In the lab, YPtSb (F-43m) shows a = 6.532 Å (powder). When YPtSb [F-43m] is calculated with DFT (PBE), the lattice parameter a is 6.619 angstrom, the D$_{calc}$ is 9.295 g cm⁻³, the mean NN distance is 2.866 angstrom and the average distance between Pt and its 8 nearest neighbours is 2.866 angstrom.